First-principles data

Q: What does r2SCAN+U give for KUWO6 [Imma]?
A: The CBM effective mass is 1.00 m₀.

Q: What does r2SCAN meta-GGA give for K2PO3F [Pnma]?
A: The CBM effective mass is 0.54 m₀.

Task: estimate the r2SCAN+U result for spessartine (Mn3Al2Si3O12).
Answer: CBM effective mass 0.47 m₀

Q: What does r2SCAN meta-GGA give for SrPt3O6 [Cmmm]?
A: The CBM effective mass is 1.90 m₀.

Task: estimate the r2SCAN meta-GGA result for CaMg5S6 [C2/m].
Answer: CBM effective mass 0.47 m₀

Q: What does r2SCAN+rVV10 give for Pb3Sb2Te2S4 [R-3m]?
A: The CBM effective mass is 0.15 m₀.

Task: estimate the r2SCAN meta-GGA result for CsAsTeO6 [P312].
Answer: CBM effective mass 0.55 m₀

Task: estimate the r2SCAN meta-GGA result for wurtzite ZnS [P6_3mc].
Answer: CBM effective mass 0.21 m₀
Measurements on it find an electron mass of 0.28 m_e (experimental value quoted from Madelung's 1992 compilation).